Calculated properties

LaGe in Pnma / r2SCAN+rVV10 / current spin polarization P (majority minus minority): 9 % / root-mean-square Fermi speed ⟨v_F²⟩^(1/2): 3.57 10⁵ m/s / smallest principal value of the plasma frequency tensor: 2.50 eV / ρλ product: 20.8 10⁻¹⁶ Ω m² / resistivity–mean free path product along the most favorable axis: 13.7 10⁻¹⁶ Ω m² / ρλ along the worst axis: 29.8 10⁻¹⁶ Ω m²
BeCaF4 in I4_1/amd, tetragonal / r2SCAN+rVV10 / formation enthalpy: -3.94 eV atom⁻¹
CsNaI2O6 in R3, rhombohedral, temperature: 300 / Boltzmann equation in PET-MAD, on a structure that the potential relaxed and DFT didn't / coherence fraction κC/κL at 300 K (MLIP, BTE): 24 % / four-phonon scattering rate normalized to the total rate for heat-carrying phonons at 300 K (BTE with MLP force constants): 17 % / phonon MFP at 50% of cumulative κL at 300 K from the Boltzmann transport equation with an MLIP: 6.5 nm
IrSb2 in P2_1/c, monoclinic, temperature: 300 / r2SCAN / LTC in the direction of easiest heat flow at 300 K from the phonon Boltzmann equation at the r2SCAN level: 16.96 W/mK / lowest directional κL at 300 K (r2SCAN): 9.93 W/mK / maximum-to-minimum directional phonon thermal conductivity ratio at 300 K from the r²SCAN functional: 1.7 / r2SCAN-BTE orientationally averaged lattice thermal conductivity at 300 K in the isotopically pure limit: 14.24 W/mK / mean fractional phonon linewidth ⟨Γ/ω⟩ at T = 300 K from r²SCAN: 0.3 % / proportion of κL due to wave-like phonon tunnelling at 300 K (Boltzmann equation, r2SCAN): 1 %
Sn3I8Cl12 in C2, monoclinic / an independent-particle absorption spectrum (r2SCAN+rVV10, shifted to HSE06's gap) / optical anisotropy Δn (589 nm): 1.837 / real part of the complex refractive index at 589 nm: 2.96 / computed optical absorption edge minus bandgap: 0.57 eV
AlSbTe in Pnma, orthorhombic / r2SCAN / formation enthalpy: -0.34 eV atom⁻¹
Na2Mg2Br3Cl3 in R3 / derived from a switching path (energies and Berry phases in r2SCAN) / ideal switching-to-depolarizing field ratio Esw/E_dep (E_dep = P/ε_0): 6.94 % / ferroelectric well depth as a proportion of the switching energy barrier: 100 %
ordered GaSe0.75S0.25 in P3m1, trigonal / vdW-DF-cx / mass density: 4.78 g/cm^3 / energy relative to competing phases: 8 meV per atom
GaCsH3 in R-3m, rhombohedral / r2SCAN / atomic volume: 22.9 Å^3/atom
Pt5TlSb in P4/mmm / PBEsol / logarithmic average phonon frequency ω_log: 8.2 meV / twice the first moment of the Eliashberg function α²F(ω): 17 meV²
Pt10Sr2H in Cmmm, orthorhombic / r2SCAN+rVV10 / mass density: 15.67 g/cm^3 / energy relative to competing phases: 30 meV per atom / atomization energy per atom: 5.69 eV atom⁻¹ / N(EF): 0.63 per eV per atom
NiSi2P3 in Imm2, orthorhombic / r2SCAN / highest Γ-point phonon frequency without LO–TO splitting: 516 cm^-1 / frequency of the lowest-lying optical mode: 143 cm^-1 / root mean square phonon frequency ω_rms: 339 cm^-1
K2SiH6 in P6_3mc, hexagonal / r2SCAN, of the electrons alone, at long wavelengths / index of refraction: 1.719 / refractive index anisotropy (Δn): 0.036
AlCuY in P-62m, hexagonal / r2SCAN / total magnetic moment per atom: 0.00 μB/atom
CuY2Si3 in Imm2, orthorhombic / r2SCAN / formation enthalpy: -0.78 eV atom⁻¹
Cs2K7O3I3 in P4/mmm / r2SCAN / high-frequency dielectric constant: 3.03 / lowest zone-centre optical mode frequency: 24 cm^-1 / highest optical phonon frequency for q → 0 including the nonanalytic term: 310 cm^-1 / in-phase vibration frequency of K and its periodic replicas: 107 cm^-1
InLaBaTe3 in Imm2, orthorhombic / r2SCAN / electron effective mass: 0.65 mₑ
RhGaO3 in R3c, rhombohedral / DD-r2SCANH with spin-orbit coupling / computed band-gap energy: 3.10 eV
NaGe6As6 in C2/m, monoclinic / r2SCAN+rVV10, from the Fermi surface / mean plasma frequency: 2.44 eV
SnCaI4 in P2_1/m, monoclinic / HSE06 / computed direct band gap: 3.07 eV
L10 ZnPt / linear response in PBEsol / electron-phonon coupling strength: 0.15
Ti3HfCN3 in Pm-3m, cubic / r2SCAN / formation enthalpy: -1.71 eV atom⁻¹
U2SrO7 in R-3m, rhombohedral / r2SCAN / total magnetic moment per atom: 0.00 μB/atom
RhZr6Te2 in P-62m, hexagonal / r2SCAN, for the best-conducting or the mean polarisation / lowest plasmon energy (best-conducting or mean polarization): 17.67 eV
Zr3Sb in I-4, tetragonal / r2SCAN / current spin polarization P (majority minus minority): 0.0 % / smallest principal value of the plasma frequency tensor: 1.18 eV / maximum plasma frequency over all directions: 1.47 eV / ρλ product: 50.2 10⁻¹⁶ Ω m² / resistivity–mean free path product along the most favorable axis: 40.7 10⁻¹⁶ Ω m² / ρλ along the worst axis: 56.8 10⁻¹⁶ Ω m²
AlLiSi3O8 in C2, monoclinic / r2SCAN / computed direct band gap: 6.03 eV
PdO2 in P4_2/mnm, tetragonal, ISPIN = 1 / r2SCAN+rVV10 / mass density: 7.23 g/cm^3 / atomization energy per atom: 3.84 eV atom⁻¹ / N(EF): 0.653 per eV per atom; vs expt.: PdO2 (rutile, P42/mnm): density 7.44 g/cm³ (powder, pycnometric)
α-GeSe in Pnma, orthorhombic / QSGW with the vertex / bandgap Eg (QSGW + vertex): 1.09 eV / minimum direct band gap from QSGW with vertex corrections: 1.48 eV; vs expt.: band gap 1.16 eV (orthorhombic), smallest direct gap 1.15 eV (single crystal, room-temperature absorption)
cubic BiK3 / r2SCAN / formation enthalpy: -0.50 eV atom⁻¹; vs expt.: BiK3 (Na3Bi type, P63/mmc): formation enthalpy -54.1 kcal/mol (298 K)
PtSrP in P6_3/mmc, hexagonal / PBEsol / phonon-limited resistivity along the most conductive direction at 300 K: 23.98 micro-ohm cm / ratio of the largest to the smallest principal resistivity: 17.15 / 300 K nanowire resistivity for a square cross section 8 nm on a side: 32.2 micro-ohm cm
GaCsTeSe in C2/m, monoclinic / r2SCAN+rVV10 / mass density: 4.59 g/cm^3 / energy relative to competing phases: 31 meV per atom / atomization energy per atom: 3.26 eV atom⁻¹
Li3As in P6_3/mmc, hexagonal / r2SCAN with independent particles and r2SCAN's gap / high-frequency dielectric constant ε∞ in the independent-particle approximation: 6.89 / polarization anisotropy of the absorption onset: 0.16 eV